Computed values

Task: estimate the PBEsol result for intermetallic Hf5Zn (space group P4/mmm).
Answer: volume per atom 20.3 Å3/atom

Task: estimate the PET-OMAD-S (machine-learned potential) result for NiCuSb2 (space group P-3m1).
Answer: volume per atom 17.9 Å3/atom
Experimentally, NiCuSb2 (P-3m1) has a volume of 18.26 Å³/atom (diffraction).

Task: estimate the EAM (force field) result for intermetallic Co2AuCu (space group P4/mmm) (remark: doubtful: it relaxed to a cell whose proportions differ from the given one's by over 8%).
Answer: volume per atom 12.7 Å3/atom

Task: estimate the PBEsol result for PbSi3C3Sn (space group Pm) (under biaxial strain of -1% in the (001) plane).
Answer: volume per atom 15.5 Å3/atom

Q: What does r²SCAN give for Cu2CaGeS4 (space group I-42m)?
A: The volume per atom is 20.4 Å3/atom.

Q: What does PBEsol give for HgIn4Sb4S (space group R3m) (uniaxial [1-100] strain of +2%)?
A: The volume per atom is 33.2 Å3/atom.

Q: What does r²SCAN give for ordered Ta0.5Nb0.5As2 (space group Cm) (uniaxial [001] strain of +1.5%)?
A: The volume per atom is 18.3 Å3/atom.

Task: estimate the PBEsol result for ordered Ni3Sb0.5As0.5 (space group Cmmm).
Answer: volume per atom 11.8 Å3/atom

Task: estimate the r²SCAN result for the niobium carbide Nb2C (space group P-3m1).
Answer: volume per atom 14.1 Å3/atom

Task: estimate the HSEsol result for the palladium boride Pd2B (space group Pnnm).
Answer: volume per atom 12.2 Å3/atom
As measured, it has a volume of 12.47 Å³/atom (diffraction).

Task: estimate the r²SCAN result for NaZnP (space group P-6m2).
Answer: volume per atom 20.5 Å3/atom

Task: estimate the PET-OMAD-S (machine-learned potential) result for ordered MgPbSe1.5Te0.5 (space group Cm).
Answer: volume per atom 25.6 Å3/atom

Q: What does r²SCAN give for intermetallic AgSn4 (space group Ccce)?
A: The volume per atom is 25.8 Å3/atom.

Q: What does PBEsol give for intermetallic AgPdCuSn (space group I-4m2)?
A: The volume per atom is 15.8 Å3/atom.

Q: What does LDA give for the calcium gallium oxide Ca3Ga2O6 (space group I4/mmm) (pressurized to 9 GPa)?
A: The volume per atom is 11.3 Å3/atom.

Q: What does r²SCAN give for CuPtF6 (space group R-3) (-2% uniaxial strain along [0001])?
A: The volume per atom is 12.1 Å3/atom.
Measurements on unstrained CuPtF6 (P-1) find a volume of 12.28 Å³/atom (diffraction).

Q: What does HISS+SOC give for ordered Mg0.5Zn1.5Ag (space group P6/mmm)?
A: The volume per atom is 17.5 Å3/atom.

Task: estimate the PBEsol result for BeAg2GeTe3Se (space group P1) (under biaxial strain of +3% in the (001) plane).
Answer: volume per atom 26.8 Å3/atom

Task: estimate the HSE06 result for ZrTiSb2O (space group C2/m).
Answer: volume per atom 21.4 Å3/atom

Q: What does vdW-DF-C09 give for the zirconium vanadium sulfide ZrVS4 (space group P2/m)?
A: The volume per atom is 18.9 Å3/atom.

Task: estimate the revTPSS result for ScPd2Mg2 (space group P-3m1).
Answer: volume per atom 19.4 Å3/atom

Q: What does PET-OMAD-S (machine-learned potential) give for ordered Mg0.5Cd0.5S0.75Se0.25 (space group Cm)?
A: The volume per atom is 24.5 Å3/atom.

Task: estimate the r²SCAN result for the titanium vanadium germanide TiVGe (space group I4/mmm).
Answer: volume per atom 15.0 Å3/atom

Q: What does LDA give for AgHg2GaS4 (space group I-42m) (+1% biaxial strain in the (001) plane)?
A: The volume per atom is 22.7 Å3/atom.

Task: estimate the SevenNet-l3i5 (machine-learned potential) result for CsK2YNb2O8 (space group P-3m1).
Answer: volume per atom 19.4 Å3/atom

Task: estimate the Stillinger-Weber (force field) result for ordered Hg0.6Zn0.4Te (space group I-4m2).
Answer: volume per atom 31.5 Å3/atom

Q: What does GAM give for Hf4ZrTiSn2 (space group I4/mmm)?
A: The volume per atom is 21.3 Å3/atom.

Task: estimate the SCAN+rVV10 result for AlBN2 (space group Cm) (under biaxial strain of -0.5% in the (010) plane).
Answer: volume per atom 8.5 Å3/atom

Task: estimate the HSE06 result for the lithium magnesium titanium selenide Li2MgTiSe4 (space group P2/m).
Answer: volume per atom 19.3 Å3/atom

Q: What does PET-OMat-S+D3(BJ) (machine-learned potential) give for Cd3S2Se (space group C2)?
A: The volume per atom is 22.7 Å3/atom.

Task: estimate the LDA+U result for MgLa2SiO6 (space group R-3).
Answer: volume per atom 10.6 Å3/atom

Task: estimate the HISS result for InHCl (space group I4/mmm) (at 4 GPa).
Answer: volume per atom 20.2 Å3/atom